Computed values

Task: estimate the PET-MAD-S 1.6 (machine-learned potential) result for a GaMg3(111) slab in Pm-3m (film thickness 12.5 Å).
Answer: surface energy 0.64 J m-2

Task: estimate the mBEEF result for a Mg2Y(001) slab in I4_1/amd (film thickness 6.9 Å) (remark: doubtful: it includes the strain energy of another functional's geometry).
Answer: surface energy 0.80 J m-2

Q: What does PBEsol give for Cl_S (3-fold site) in MgS8Ti4 in R-3m (1-in-32 replacement)?
A: The D(E) averaged from about 0.4 eV below to about 0.4 eV above E_F is 0.452 states/eV per atom.

Q: What does PET-MAD-S 1.6 (machine-learned potential) give for As2Pd5Sn in Immm?
A: The mean atomic volume is 17.0 Å^3/atom.

Task: estimate the SOGGA result for neutral Al_Sc in AlCaPt2Sc in I-4m2 (25 atoms/cell).
Answer: D(E) averaged from about 0.4 eV below to about 0.4 eV above E_F 0.527 states/eV per atom

Q: What does LDA give for an ordered LaSe0.8S0.2(110) slab in I4/mmm (film thickness 9.0 Å) (remark: doubtful: it includes the strain energy of another functional's geometry)?
A: The surface energy is 0.66 J m-2.

Q: What does MEAM (force field) give for PtCu5 in P2/m?
A: The isotropic shear modulus μ (Hill approximation) is 48.44 GPa, the VRH Young's modulus is 131.7 GPa, the Hill-averaged Poisson ratio is 0.359, the aggregate compressional wave velocity V_P is 4.400 km/s, the polycrystalline transverse sound velocity is 2.064 km/s and the Debye temperature derived from elastic moduli is 298.2 K.

Q: What does r²SCAN give for a neutral W vacancy in Ti2W in I4/mmm (27-atom cell)?
A: The avg. 1NN radial relaxation around the defect (+ outward, − inward) is -0.075 Å and the maximum host-atom displacement is 0.099 Å.

Q: What does PBEsol give for a Co3Ti(0001) slab in P6_3/mmc (film thickness 14.4 Å) (remark: doubtful)?
A: The net magnetic moment μ is 0.69 Bohr magnetons per atom.

Q: What does PBEsol give for Ni_Pd (next to 2 Cr, 8 Pd and 2 Zn) in CrPd6Zn in Pmmm (1-in-24 replacement)?
A: The D(E) averaged from about 0.4 eV below to about 0.4 eV above E_F is 1.014 states/eV per atom, the spin polarization near the Fermi level is -0.96 % and the maximum local spin moment is 2.736 Bohr magnetons.

Task: estimate the PBEsol+DMFT result for a Cr2O3(010) slab in Immm (film thickness 7.7 Å) (remark: not the ground state).
Answer: long-time d-shell moment in the paramagnet (maximum over sites) 2.892 Bohr magnetons and largest instantaneous d-electron local moment 3.034 Bohr magnetons

Task: estimate the PET-MAD-S 1.6+D3(BJ) (machine-learned potential) result for neutral Va_As (next to 3 Al and 1 Ga) in Al5As6Ga in P2 (supercell size: 24 atoms, reference: pure elements).
Answer: defect formation enthalpy ΔH_f 4.13 eV

Q: What does PBEsol give for a LiO(001) slab in Pnma (film thickness 12.3 Å)?
A: The calculated E_gap is 1.52 eV.
In the lab, bulk LiO (P63/mmc) shows an optical gap of 3.0 eV (powder, 295 K, UV/Vis diffuse reflectance).

Task: estimate the BEEF-vdW result for a Br3LiSn(11-20) slab in R3c (film thickness 14.4 Å).
Answer: EA 3.85 eV

Task: estimate the LDA result for BaZn2Sb2 in P4/nmm (remark: doubtful).
Answer: D(E) averaged from about 0.2 eV below to about 0.2 eV above E_F 0.361 states/eV per atom

Q: What does PBEsol give for P_C in CN2Zr3 in P-6m2 (1-in-6 replacement)?
A: The D(E) averaged from about 0.4 eV below to about 0.4 eV above E_F is 0.277 states/eV per atom.

Q: What does r²SCAN+D3(BJ) give for As2AuF11O in P1 (mid pair)?
A: The length of lattice vector a is 5.719 Å, the lattice parameter b is 8.553 Å, the c-axis length is 8.742 Å and the d_min(O–O) is 2.909 Å.

Task: estimate the vdW-DF-cx result for neutral Va_Cl (site 1 of 2) in BrCl2IMn2 in Cm (supercell size: 24 atoms, reference: pure elements) (remark: doubtful: it includes the strain energy of another functional's geometry).
Answer: defect formation enthalpy ΔH_f 3.86 eV

Task: estimate the r²SCAN result for neutral Va_Al in AlHO4Sr3 in I4/mcm (supercell size: 36 atoms, reference: pure elements).
Answer: defect formation enthalpy ΔH_f 12.03 eV

Task: estimate the r²SCAN result for Ta_Hf in AgHfPd2 in P4/mmm (1-in-8 replacement).
Answer: D(E) averaged from about 0.4 eV below to about 0.4 eV above E_F 0.384 states/eV per atom

Q: What does LDA give for the (100) surface of In2PSb in C2 (10.9 Å film)?
A: The EA is 4.30 eV.

Q: What does MACE-MPA-0 (machine-learned potential) give for FeNi5W2 in I4/mmm (remark: doubtful: the cell and its end members may not have kept one structure)?
A: The enthalpy of mixing ΔH_mix from the Pm-3m end members Fe3W and Ni3W is -40.33 meV per atom.

Q: What does HSE06 give for a Pb3S5Zn2(010) slab in C2/m (film thickness 6.1 Å)?
A: The surface energy is 0.37 J m-2.

Q: What does PBEsol give for a sheet of ZrTi3Te8?
A: The workfunction is 5.00 eV.

Q: What does PBEsol give for an ordered Zr0.5Ti0.5Pd(110) slab in P4/mmm (film thickness 13.0 Å)?
A: The D(E) averaged from about 0.2 eV below to about 0.2 eV above E_F is 1.047 states/eV per atom.

Task: estimate the HISS result for NiRhRu4 in P3m1.
Answer: D(E) averaged from about 0.2 eV below to about 0.2 eV above E_F 0.679 states/eV per atom

Q: What does PBEsol give for Cd_In (site 1 of 2) in Au12CrIn3 in P4/mmm (1-in-6 replacement)?
A: The substitution energy E_sub is -0.10 eV.

Q: What does r²SCAN+D3(BJ)-ATM give for the (100) surface of ZrSnS4 in P21 (18.7 Å film)?
A: The surface energy is 0.61 J m-2.

Task: estimate the r²SCAN result for an ordered Ga0.5Al0.5N(010) slab in Pna2_1 (film thickness 12.6 Å).
Answer: VBM depth below vacuum 6.07 eV

Q: What does HSE06 give for P_Te (next to 5 La and 1 Te) in La3NTe3 in C2/m (8.33% P doping)?
A: The length of lattice vector a is 8.646 Å, the lattice parameter b is 13.11 Å, the c-axis length is 7.881 Å, the doped-site bond distance d_avg, averaged over the 6 nearest neighbours is 3.105 Å and the relative change in mean atomic volume is -1.836 %.

Q: What does PET-OMat-S (machine-learned potential) give for neutral Va_Ti in Rh2Ti2Y in I4/mmm (supercell size: 25 atoms, reference: pure elements)?
A: The defect formation enthalpy ΔH_f is 2.08 eV.

Task: estimate the BEEF-vdW result for the (100) surface of BaMg2Sn2 in P4/nmm (9.7 Å film) (remark: doubtful: it includes the strain energy of another functional's geometry).
Answer: surface energy 0.66 J m-2